DFT results

| Compound | Space group | Case | Functional | Remark | Result | observed |
|---|---|---|---|---|---|---|
| LiGaS2 | Pna21 | - | DFT (r2SCAN) | - | cohesive energy per atom 3.77 eV/atom | - |
| half-Heusler niobium iron antimonide | - | - | HSE06, corrected for spin-orbit coupling | - | enthalpy of formation 0.0 eV/atom | - |
| orthorhombic nickel orthovanadate | Cmce, No. 64 | - | hybrid DFT (HSE06) | - | orientation-averaged shear modulus G 71.1 GPa; isotropic Young's modulus 183 GPa; aggregate Poisson's ratio 0.284; elastic stiffness c11 223 GPa; elastic stiffness c12 90.5 GPa; elastic stiffness c13 90.8 GPa | - |
| rutile-type iron difluoride | - | - | DFT (PBE) | - | Fe spin magnetic moment m_s 3.31 μB | ordered moment 3.93 μB (rutile, single crystal, for Fe, high-energy nonresonant magnetic x-ray diffraction) |
| orthorhombic BaSm2ZnO5 | Pnma, No. 62 | - | PBE+D3 | of the electrons alone, at long wavelengths | refractive index n 2.16; birefringence δ 0.0341 | - |
| Co2Si | Pnma | - | PBE0 | - | enthalpy of formation -0.2 eV/atom | formation enthalpy -27.6 kcal/mol (Co2Si type, orthorhombic) |
| WCl4 | C2/m | - | HSE06+D3 | - | W spin magnetic moment m_s 0.00 μB | - |
| hexagonal Lu5Sn3 | P63/mcm, No. 193 | - | MACE-MPA-0 (a learned potential that was trained on PBE), at its own relaxed structure and not DFT's | - | enthalpy of formation -0.7 eV/atom | - |
| monoclinic Na2In2SiS6 | Cc, No. 9 | - | MS2 | - | enthalpy of formation -0.9 eV/atom | - |
| bcc elemental rubidium | - | - | r2SCAN+rVV10 | - | atomic volume 92 A^3/atom | volume 88.23 Å³/atom (77 K, diffraction) |
| Ce3Ga3Ge2O10S3 | P-62c | - | r2SCANh | - | enthalpy of formation -2.4 eV/atom | - |
| trigonal SrBi2O6 | P-31m, No. 162 | single point on the r2SCAN geometry | LC-ωPBE | - | computed direct gap E_g^dir 8.08 eV | - |
| triclinic KSbSe2 | P-1, No. 2 | - | r2SCANh | - | lattice parameter a 6.513 Å; lattice parameter b 6.529 Å; c lattice constant 12.489 Å; angle between the b and c axes 98.50 degrees; β angle 99.00 degrees; unit cell angle ∠(a, b) 102.82 degrees | - |
| anatase TiO2 | I41/amd | - | rVV10 | - | enthalpy of formation -3.2 eV/atom | formation enthalpy -938.7 kJ/mol (298 K, NIST-JANAF thermochemical tables) |
| orthorhombic EuCdGeS4 | Ama2, No. 40 | - | r2SCAN+D3 | - | enthalpy of formation -1.2 eV/atom | - |
| Heusler Pd2ZrAl | - | - | rev-vdW-DF2 | - | lattice parameter a 6.426 Å | a = 6.39 Å (L2_1, polycrystal, powder XRD Rietveld) |
| cubic MnV2O4 | Fd-3m, No. 227 | - | BLYP | - | elastic stiffness c33 192 GPa; elastic stiffness c44 46.7 GPa; elastic stiffness c66 46.7 GPa | - |
| 3R-silver indium oxide | - | - | vdW-DF2 | - | atomic volume 16 A^3/atom | volume 14.63 Å³/atom (diffraction) |
| Gd3Ga5O12 | Ia-3d | - | hybrid DFT (HSE06) | - | computed direct gap E_g^dir 5.17 eV | band gap 5.7 eV (garnet, 298 K) |
| tetragonal beryllium diiodide | I41/acd, No. 142 | - | revPBE+D3 | - | enthalpy of formation -0.5 eV/atom | BeI2 (phase not stated): formation enthalpy -192.5 kJ/mol, or -0.665 eV/atom (298.15 K) |
| skutterudite iridium triarsenide | - | - | rVV10 | - | lattice parameter a 8.687 Å | a = 8.467 Å (skutterudite, 298 K) |
| magnesite (magnesium carbonate) | R-3c, No. 167 | - | LAK | - | lattice parameter a 4.634 Å; c lattice constant 14.975 Å | a = 4.633, c = 15.016 Å (magnesite) |
| PdCrO2 delafossite | - | - | r2SCAN0 | - | Cr spin magnetic moment m_s 2.44 μB | ordered moment 2.2 μB (delafossite, single crystal, for Cr, 2 K, single-crystal neutron diffraction) |
| hexagonal Mn3Sn | P63/mmc, No. 194 | - | vdW-DF-cx | - | enthalpy of formation 0.1 eV/atom | - |
| cubic strontium titanium trioxide | - | - | DFT (LDA) | - | computed bandgap 1.9 eV | band gap 3.26 eV (an indirect gap, at a low temperature, by optical absorption, on a single crystal) |
| hexagonal close-packed titanium | - | - | r2SCAN, at 300 K with vibrations | - | atomic volume 17 A^3/atom | volume 17.66 Å³/atom (diffraction) |
| cubic europium(II) titanate | - | - | RPBE | - | computed bandgap 0.0 eV | - |
| brownmillerite Sr2Co2O5 | Ima2, No. 46 | - | r2SCAN+D3 | - | enthalpy of formation -2.1 eV/atom | - |
| lithium calcium aluminium fluoride (LiCAF) | - | - | HSE06+D3 | - | atomic volume 11 A^3/atom | volume 11.57 Å³/atom (diffraction) |
| cubic trizirconium tetranitride | - | - | DFT (r2SCAN) | - | cohesive energy per atom 6.92 eV/atom | - |
| BaGa4Se7 | Pc | - | r2SCANh | - | computed bandgap 2.7 eV | band gap 2.64 eV |
| monoclinic Pr2Te4O11 | C2/c, No. 15 | - | HSEsol | 4f levels left out | computed bandgap 4.7 eV | - |